Crystal & Symmetry & Case & Functional & Result & measured \\
\hline
rock-salt yttrium monoarsenide & Fm$\bar{3}$m & - & r²SCAN & mean atomic volume 24.7 Å^3/atom & volume = 24.21 Å³/atom (diffraction) \\
Ba1 F1 Na1 S1 & P4/nmm & uniaxial strain ∥ [001]: +3.6% & PBEsol & mean atomic volume 22.3 Å^3/atom & - \\
BeCdZn2Se4 & Pmm2 & - & PBEsol & mean atomic volume 22.2 Å^3/atom & - \\
CaYAuAg & F-43m & - & MACE-MPA-0 (machine-learned potential) & longitudinal acoustic velocity (polycrystalline average) 3.412 km/s; transverse acoustic velocity v$_T$ in polycrystalline form 1.829 km/s; Debye characteristic temperature from elastic data 210.6 K & - \\
KN$_3$ (potassium azide) & R$\bar{3}$m & - & PET-OMAD-S (machine-learned potential) & single-crystal elastic constant C44 1.32 GPa; polycrystalline Poisson's ratio ν (Hill average) 0.394; longitudinal acoustic velocity (polycrystalline average) 3.605 km/s; transverse acoustic velocity v$_T$ in polycrystalline form 1.505 km/s; Debye characteristic temperature from elastic data 185.9 K & - \\
Ru5 Ta1 & P$\bar{6}$2m & - & HSE06 & electronic density of states near the Fermi level (within about 0.2 eV) 0.804 states/eV per atom & - \\
Al1 N3 Sc1 Y1 & P3m1 & ε = +2% along [0001], all other strain components zero & PBEsol & average nearest-neighbor distance ⟨d$_{NN}$⟩ 2.224 Å; shortest bond length from N to its first coordination sphere 2.154 Å; longest N bond length in the first coordination shell 2.358 Å & - \\
Au1 Cd1 Cs2 I1 & P4/nmm & 4 GPa & PBEsol & softest optical mode frequency at q = 0 (negative if unstable) 13.68 cm-1 & - \\